{"formula": "InSc3AlN5", "sg": "Cm", "xc": "PET-OMAD-S (machine-learned potential)", "polycrystalline shear modulus in the Voigt-Reuss-Hill approximation [GPa]": 125.8, "aggregate Young's modulus Y (VRH) [GPa]": 312.5, "polycrystalline Poisson's ratio ν (Hill average)": 0.243, "polycrystalline longitudinal sound velocity [km s⁻¹]": 8.366, "polycrystalline shear wave velocity [km s⁻¹]": 4.877, "Debye characteristic temperature from elastic data [K]": 726.6}
{"formula": "greenockite (CdS)", "measured": "shear modulus 15 GPa, Young's modulus 45 GPa, C11 83.1 GPa (greenockite, single crystal, 298 K, constant electric field), C12 53.34 GPa, C13 51 GPa", "xc": "PBEsol", "polycrystalline shear modulus in the Voigt-Reuss-Hill approximation [GPa]": 17.32, "aggregate Young's modulus Y (VRH) [GPa]": 47.50, "single-crystal elastic constant C11 [GPa]": 85.99, "single-crystal elastic constant C12 [GPa]": 52.67, "single-crystal elastic constant C13 [GPa]": 45.38}
{"formula": "In5P3As2", "sg": "R3m", "xc": "GFN1-xTB (tight binding)", "polycrystalline shear modulus in the Voigt-Reuss-Hill approximation [GPa]": 19.02, "aggregate Young's modulus Y (VRH) [GPa]": 51.69, "single-crystal elastic constant C11 [GPa]": 90.87, "single-crystal elastic constant C12 [GPa]": 48.47, "single-crystal elastic constant C13 [GPa]": 43.31, "single-crystal elastic constant C33 [GPa]": 98.55}
{"formula": "ThSn2O6", "sg": "P-31m", "xc": "SevenNet-0 (machine-learned potential)", "polycrystalline shear modulus in the Voigt-Reuss-Hill approximation [GPa]": 57.24, "aggregate Young's modulus Y (VRH) [GPa]": 152.3, "highest phonon frequency at q = 0 for the cell used in the calculation [cm⁻¹]": 626.1, "polycrystalline Poisson's ratio ν (Hill average)": 0.330, "polycrystalline longitudinal sound velocity [km s⁻¹]": 5.564, "polycrystalline shear wave velocity [km s⁻¹]": 2.800}
{"formula": "face-centered cubic Pd", "measured": "shear modulus 48 GPa (polycrystal, 298 K), Young's modulus 117 GPa (fcc), C11 234.1 GPa, C12 177.1 GPa (single crystal, 293 K, ultrasonic), C44 72 GPa (single crystal)", "xc": "GFN1-xTB (tight binding)", "polycrystalline shear modulus in the Voigt-Reuss-Hill approximation [GPa]": 8.16, "aggregate Young's modulus Y (VRH) [GPa]": 24.04, "single-crystal elastic constant C11 [GPa]": 151.7, "single-crystal elastic constant C12 [GPa]": 149.2, "single-crystal elastic constant C44 [GPa]": 21.65}
{"formula": "V4CN3", "sg": "Pmmm", "xc": "MACE-MPA-0 (machine-learned potential)", "polycrystalline shear modulus in the Voigt-Reuss-Hill approximation [GPa]": 126.0, "aggregate Young's modulus Y (VRH) [GPa]": 332.2}
{"formula": "β-Sn3N4", "sg": "P63/m", "measured": "Sn3N4 (γ, spinel, Fd-3m): shear modulus 64 GPa (nanoindentation)", "xc": "PET-OMat-S+D3(BJ) (machine-learned potential)", "polycrystalline shear modulus in the Voigt-Reuss-Hill approximation [GPa]": 22.07, "aggregate Young's modulus Y (VRH) [GPa]": 62.16, "single-crystal elastic constant C11 [GPa]": 148.2, "single-crystal elastic constant C12 [GPa]": 103.5, "single-crystal elastic constant C13 [GPa]": 68.50, "single-crystal elastic constant C33 [GPa]": 243.8}
{"formula": "BN", "sg": "P-6m2", "measured": "BN (cubic, F-43m): shear modulus 409 GPa (isotropic average); BN (hexagonal, P63/mmc): Young's modulus 85.22 GPa (ceramic, 297 K, hot-pressed, 97% BN, parallel to molding pressure)", "xc": "GFN1-xTB (tight binding)", "polycrystalline shear modulus in the Voigt-Reuss-Hill approximation [GPa]": 78.56, "aggregate Young's modulus Y (VRH) [GPa]": 195.0, "energy per atom referenced to the R3m structure [meV/atom]": 0.02}
{"formula": "Sn6GePb9", "sg": "R3m", "xc": "PET-MAD-S 1.6 (machine-learned potential)", "polycrystalline shear modulus in the Voigt-Reuss-Hill approximation [GPa]": 14.16, "aggregate Young's modulus Y (VRH) [GPa]": 37.59, "single-crystal elastic constant C11 [GPa]": 58.88, "single-crystal elastic constant C12 [GPa]": 27.52, "single-crystal elastic constant C13 [GPa]": 23.17, "single-crystal elastic constant C33 [GPa]": 61.42}
{"formula": "WGeSi", "sg": "Cm", "xc": "SevenNet-0 (machine-learned potential)", "polycrystalline shear modulus in the Voigt-Reuss-Hill approximation [GPa]": 50.09, "aggregate Young's modulus Y (VRH) [GPa]": 136.6}
{"formula": "Al3PN2", "sg": "Cmc21", "xc": "MACE-MPA-0 (machine-learned potential)", "polycrystalline shear modulus in the Voigt-Reuss-Hill approximation [GPa]": 63.53, "aggregate Young's modulus Y (VRH) [GPa]": 165.8, "polycrystalline Poisson's ratio ν (Hill average)": 0.305, "empirical-model Hv [GPa]": 9.593, "polycrystalline longitudinal sound velocity [km s⁻¹]": 8.839, "polycrystalline shear wave velocity [km s⁻¹]": 4.679}
{"formula": "CSi9", "sg": "Imm2", "xc": "GFN1-xTB (tight binding)", "polycrystalline shear modulus in the Voigt-Reuss-Hill approximation [GPa]": 51.81, "aggregate Young's modulus Y (VRH) [GPa]": 131.7, "polycrystalline Poisson's ratio ν (Hill average)": 0.271, "empirical-model Hv [GPa]": 7.823, "polycrystalline longitudinal sound velocity [km s⁻¹]": 8.532, "polycrystalline shear wave velocity [km s⁻¹]": 4.781}
{"formula": "YScAl4N6", "sg": "Cm", "xc": "PET-OMAD-S (machine-learned potential)", "polycrystalline shear modulus in the Voigt-Reuss-Hill approximation [GPa]": 77.02, "aggregate Young's modulus Y (VRH) [GPa]": 200.9, "polycrystalline Poisson's ratio ν (Hill average)": 0.304, "polycrystalline longitudinal sound velocity [km s⁻¹]": 8.515, "polycrystalline shear wave velocity [km s⁻¹]": 4.517, "Debye characteristic temperature from elastic data [K]": 657.5}
{"formula": "Hf6C5N", "sg": "C2/m", "xc": "PET-OMat-S (machine-learned potential)", "polycrystalline shear modulus in the Voigt-Reuss-Hill approximation [GPa]": 177.7, "aggregate Young's modulus Y (VRH) [GPa]": 427.6}
{"formula": "wurtzite InP", "sg": "P63mc", "measured": "InP (F-43m): shear modulus 34.3 GPa (isotropic average of measured elastic constants); InP (zincblende, F-43m): Young's modulus 93.8 GPa (isotropic polycrystal average)", "xc": "PET-OMat-S (machine-learned potential)", "polycrystalline shear modulus in the Voigt-Reuss-Hill approximation [GPa]": 31.41, "aggregate Young's modulus Y (VRH) [GPa]": 79.72, "single-crystal elastic constant C11 [GPa]": 102.1, "single-crystal elastic constant C12 [GPa]": 41.42, "single-crystal elastic constant C13 [GPa]": 27.72, "single-crystal elastic constant C33 [GPa]": 120.0}
{"formula": "B2NP", "sg": "R3m", "xc": "PBEsol", "polycrystalline shear modulus in the Voigt-Reuss-Hill approximation [GPa]": 184.2, "aggregate Young's modulus Y (VRH) [GPa]": 433.1, "single-crystal elastic constant C11 [GPa]": 437.6, "single-crystal elastic constant C12 [GPa]": 100.6, "single-crystal elastic constant C13 [GPa]": 82.87, "single-crystal elastic constant C33 [GPa]": 612.5}
{"formula": "FeMn2Ni", "sg": "P2/m", "xc": "PET-OMat-S (machine-learned potential)", "polycrystalline shear modulus in the Voigt-Reuss-Hill approximation [GPa]": 90.91, "aggregate Young's modulus Y (VRH) [GPa]": 211.8, "polycrystalline Poisson's ratio ν (Hill average)": 0.165, "polycrystalline longitudinal sound velocity [km s⁻¹]": 5.198, "polycrystalline shear wave velocity [km s⁻¹]": 3.293, "Debye characteristic temperature from elastic data [K]": 483.2}
{"formula": "Cu2CrSnS4", "sg": "I-42m", "xc": "MACE-MPA-0 (machine-learned potential)", "remark": "doubtful: it relaxed to a cell whose proportions differ from the given one's by over 8%", "polycrystalline shear modulus in the Voigt-Reuss-Hill approximation [GPa]": 11.41, "aggregate Young's modulus Y (VRH) [GPa]": 32.22, "single-crystal elastic constant C11 [GPa]": 71.78, "single-crystal elastic constant C12 [GPa]": 57.16, "single-crystal elastic constant C13 [GPa]": 55.13, "single-crystal elastic constant C33 [GPa]": 69.59}
{"formula": "In3B4As3Sb4", "sg": "R3m", "xc": "PET-OMAD-S (machine-learned potential)", "polycrystalline shear modulus in the Voigt-Reuss-Hill approximation [GPa]": 24.30, "aggregate Young's modulus Y (VRH) [GPa]": 65.29, "single-crystal elastic constant C11 [GPa]": 97.53, "single-crystal elastic constant C12 [GPa]": 41.82, "single-crystal elastic constant C13 [GPa]": 55.84, "single-crystal elastic constant C33 [GPa]": 138.4}
{"formula": "Ti2NbCN2", "sg": "P3m1", "xc": "MACE-MPA-0 (machine-learned potential)", "polycrystalline shear modulus in the Voigt-Reuss-Hill approximation [GPa]": 161.7, "aggregate Young's modulus Y (VRH) [GPa]": 406.6, "single-crystal elastic constant C11 [GPa]": 480.4, "single-crystal elastic constant C12 [GPa]": 169.5, "single-crystal elastic constant C13 [GPa]": 191.6, "single-crystal elastic constant C33 [GPa]": 447.0}
{"formula": "InBAsSb", "sg": "P3m1", "xc": "PET-MAD-S 1.6 (machine-learned potential)", "polycrystalline shear modulus in the Voigt-Reuss-Hill approximation [GPa]": 39.37, "aggregate Young's modulus Y (VRH) [GPa]": 98.67, "single-crystal elastic constant C11 [GPa]": 116.8, "single-crystal elastic constant C12 [GPa]": 34.74, "single-crystal elastic constant C13 [GPa]": 31.69, "single-crystal elastic constant C33 [GPa]": 178.3}
{"formula": "SnGe3", "sg": "P-4m2", "xc": "SevenNet-l3i5 (machine-learned potential)", "polycrystalline shear modulus in the Voigt-Reuss-Hill approximation [GPa]": 18.68, "aggregate Young's modulus Y (VRH) [GPa]": 50.40, "single-crystal elastic constant C11 [GPa]": 81.78, "single-crystal elastic constant C12 [GPa]": 42.36, "single-crystal elastic constant C13 [GPa]": 43.94, "single-crystal elastic constant C33 [GPa]": 76.68}
{"formula": "wurtzite BP", "sg": "P63mc", "measured": "BP (F-43m): shear modulus 136 GPa, Young's modulus 362 GPa (polycrystal, nanoindentation)", "xc": "PET-OMAD-S (machine-learned potential)", "polycrystalline shear modulus in the Voigt-Reuss-Hill approximation [GPa]": 137.6, "aggregate Young's modulus Y (VRH) [GPa]": 321.8, "single-crystal elastic constant C11 [GPa]": 359.8, "single-crystal elastic constant C12 [GPa]": 80.82, "single-crystal elastic constant C13 [GPa]": 42.22, "single-crystal elastic constant C33 [GPa]": 412.0}
{"formula": "Mn2NiO3", "sg": "P-3m1", "xc": "PET-OMat-S (machine-learned potential)", "polycrystalline shear modulus in the Voigt-Reuss-Hill approximation [GPa]": 74.92, "aggregate Young's modulus Y (VRH) [GPa]": 193.7, "single-crystal elastic constant C11 [GPa]": 263.1, "single-crystal elastic constant C12 [GPa]": 108.8, "single-crystal elastic constant C13 [GPa]": 98.44, "single-crystal elastic constant C33 [GPa]": 261.9}